First-principles data

Q: What does r²SCAN give for Y₃LuC₃ (Cc)?
A: The mh* (harmonic average over directions) is 0.229 m_e.

Task: estimate the GGA-PBEsol result for Ca₂MnSbO₆ (C2/m) (+2.4% shear strain between [001] and [010]) (remark: not the ground state; doubtful: the gap is so narrow that the bands may be inverted).
Answer: mh* (harmonic average over directions) 1.631 m_e

Q: What does WC give for Nb2Fe3Sn2 (R3m)?
A: The mh* (harmonic average over directions) is 1.143 m_e.

Task: estimate the r²SCAN result for Mg2V2O7 (P-1) (+1% uniaxial strain along [010], other dimensions held) (remark: doubtful).
Answer: mh* (harmonic average over directions) 2.631 m_e

Q: What does rMGGAC give for 2H delafossite silver aluminum oxide (remark: doubtful)?
A: The mh* (harmonic average over directions) is 3.548 m_e.

Q: What does vdW-DF-C09 give for Hg2MgZn3S6 (Pm)?
A: The mh* (harmonic average over directions) is 0.348 m_e.

Task: estimate the rev-vdW-DF2 result for stannous oxide (SnO) (Pmn2₁) (+5.4% shear strain between [001] and [010]).
Answer: mh* (harmonic average over directions) 0.881 m_e, total energy per atom referenced to zero strain 2.258 meV atom⁻¹ and shear stress τ 0.693 GPa

Q: What does r2SCAN+rVV10 give for C₁₂O₁₂Ru₄S₄ (I-43m) (at 3 GPa) (remark: doubtful)?
A: The mh* (harmonic average over directions) is 4.558 m_e.

Task: estimate the GGA-PBEsol result for B₇NP₆ (I-4m2) (+1.5% biaxial strain in the (001) plane).
Answer: mh* (harmonic average over directions) 0.326 m_e, total energy per atom referenced to zero strain 5.832 meV atom⁻¹ and average in-plane normal stress (+ tensile, − compressive) 5.821 GPa

Q: What does GGA-PBEsol give for NaBrF2 (R-3m)?
A: The mh* (harmonic average over directions) is 1.289 m_e.

Q: What does SCAN give for K₂ZnCl₂Br₂ (I4/mmm) (remark: doubtful)?
A: The mh* (harmonic average over directions) is 1.740 m_e.

Q: What does HSE give for double perovskite strontium aluminum niobate (+2.25% biaxial strain in the (111) plane, other dimensions held) (remark: doubtful: the result may have an error that comes from the set-up or the analysis)?
A: The mh* (harmonic average over directions) is 1.230 m_e.

Q: What does GGA-PBEsol give for lanthanum zirconate (La₂Zr₂O₇) (Fd-3m) (+1% biaxial strain in the (001) plane)?
A: The mh* (harmonic average over directions) is 0.808 m_e, the total energy per atom referenced to zero strain is 2.589 meV atom⁻¹ and the average in-plane normal stress (+ tensile, − compressive) is 2.921 GPa.

Task: estimate the r2SCAN+rVV10 result for C7H5Br2NO2 (P-1) (-1% uniaxial strain along [001]).
Answer: mh* (harmonic average over directions) 2.598 m_e, total energy per atom referenced to zero strain 0.029 meV atom⁻¹ and uniaxial stress (tension positive) -0.054 GPa

Q: What does r2SCAN+D3(BJ) give for C₂₂H₂₄S₂ (P-1) (remark: doubtful)?
A: The mh* (harmonic average over directions) is 3.382 m_e.

Task: estimate the optB88-vdW result for 3R-gallium(II) selenide (+0.5% uniaxial strain along [11-20]).
Answer: mh* (harmonic average over directions) 0.283 m_e
Measurements on GaSe (phase not stated) find a hole mass of 0.5 m_e (density-of-states, approximate value, p-type, Hall constant).

Q: What does GGA-PBEsol give for zinc telluride (ZnTe) (P6₄22)?
A: The mh* (harmonic average over directions) is 0.106 m_e.
As measured, ZnTe (phase not stated) has a hole mass of 0.6 m_e (directional geometric average mass).

Q: What does TM give for Mn4Si7 (P-4c2) (-1.6% uniaxial strain along [001]) (remark: doubtful: the cell isn't fully relaxed)?
A: The mh* (harmonic average over directions) is 1.903 m_e, the total energy per atom referenced to zero strain is 3.954 meV atom⁻¹ and the uniaxial stress (tension positive) is -6.388 GPa.

Task: estimate the mBEEF result for C₂H₆Br₅SeTa (Cmc2₁) (+0.8% biaxial strain in the (100) plane).
Answer: mh* (harmonic average over directions) 2.768 m_e

Q: What does BEEF-vdW give for TiGeO₄ (I-4) (+1.5% biaxial strain in the (001) plane, other dimensions held) (remark: doubtful)?
A: The mh* (harmonic average over directions) is 3.115 m_e.

Q: What does rVV10 give for Sn₃Ge₃Cl₁₆ (P1) (+1.5% uniaxial strain along [100])?
A: The mh* (harmonic average over directions) is 1.449 m_e, the total energy per atom referenced to zero strain is 0.552 meV atom⁻¹ and the uniaxial stress (tension positive) is 0.413 GPa.

Q: What does HISS give for C10H10Br4N2Pt (C2/m) (remark: doubtful)?
A: The mh* (harmonic average over directions) is 2.643 m_e.

Task: estimate the GGA-PBEsol result for In₄GaB₂P₇ (Imm2) (on the lattice of In4GaB2As7) (remark: doubtful: the gap is so narrow that the bands may be inverted).
Answer: mh* (harmonic average over directions) 0.081 m_e

Q: What does r²SCAN give for Pb2Zn2SSe3 (R3m)?
A: The mh* (harmonic average over directions) is 0.588 m_e.

Task: estimate the GGA-PBEsol result for AlGaNb₂O₈ (Cm) (remark: doubtful: two programs disagree under PBEsol).
Answer: mh* (harmonic average over directions) 2.720 m_e

Q: What does OFR2 give for KTlCdSnTe₄ (I222)?
A: The mh* (harmonic average over directions) is 0.665 m_e.

Task: estimate the N12 result for ZnInPSe (R3m).
Answer: mh* (harmonic average over directions) 0.212 m_e, Hill shear modulus 31.56 GPa, Hill Young's modulus EH 81.51 GPa, C11 115.3 GPa and C12 44.07 GPa

Task: estimate the rVV10 result for C₃H₆CrN₂O₆ (P2₁/m) (-0.75% biaxial strain in the (001) plane) (remark: doubtful).
Answer: mh* (harmonic average over directions) 4.854 m_e

Q: What does r2SCAN+rVV10 give for C₆Al₂Cl₁₀N₂Te₄ (P-1)?
A: The mh* (harmonic average over directions) is 2.015 m_e.

Q: What does r2SCAN+rVV10 give for tungsten disulphide (WS₂) (P-6m2) (at 1.5 GPa)?
A: The mh* (harmonic average over directions) is 0.817 m_e.
In experiments on WS2 (single-layer 2H, P63/mmc), the hole mass is 0.45 m_e (monolayer, doped, 85 K, ARPES).

Q: What does GGA-PBEsol give for Cd₂Zn₄S₂TeSe₃ (Cm) (+1% uniaxial strain along [001])?
A: The mh* (harmonic average over directions) is 0.227 m_e, the total energy per atom referenced to zero strain is 0.427 meV atom⁻¹ and the uniaxial stress (tension positive) is 0.652 GPa.

Q: What does r2SCAN+D3(BJ) give for Zr₂Sn₂S₅Se₃ (P3m1)?
A: The mh* (harmonic average over directions) is 0.357 m_e.